At the rVV10 level, monoclinic C$_{10}$H$_6$O$_6$ (C2/c) (P = 6 GPa) shows a wavenumber of the lowest-lying optical phonon at the Brillouin zone centre (negative if imaginary) of 78.83 cm-1.
According to PET-OMat-S (machine-learned potential), cubic BaB$_6$ (Pm-3m) has a V/N of 11 A^3/atom. Experiment gives it a volume of 11.11 Å³/atom (diffraction).
At the rVV10 level, C4H4Cl2 (P-1) shows an average electron effective mass of 1.19 m_e.
According to PBEsol, cubic Gd$_3$SnS (Pm-3m) has a computed band gap E$_g$ of 0.0 eV.
According to HISS, orthorhombic Y$_6$Au$_4$AlGa (Cmmm) has a computed band gap E$_g$ of 0.0 eV.
At the SevenNet-0 (machine-learned potential) level, monoclinic Tl$_2$Cu$_2$SnSe$_4$ (C2/m) (remark: without LO-TO splitting) shows a highest phonon wavenumber at q = 0 (without LO–TO splitting) of 148 cm-1.
At the r2SCAN level, orthorhombic Ag$_3$NbSeTe$_3$ (Ima2) (Cm ordered phase, 42% dissimilar pairs) shows a ΔE$_f$ of -0.4 eV per atom.
According to HSE06, triclinic HgZn$_2$Cd$_2$STe$_4$ (P1) (P1 ordered phase, 67% dissimilar pairs) has an a of 6.246 angstrom, a cell parameter along the b axis of 7.672 angstrom, a unit cell dimension c of 7.603 angstrom, a density of 5.997 g cm⁻³ and an avg. NN distance r$_{NN}$ of 2.579 angstrom.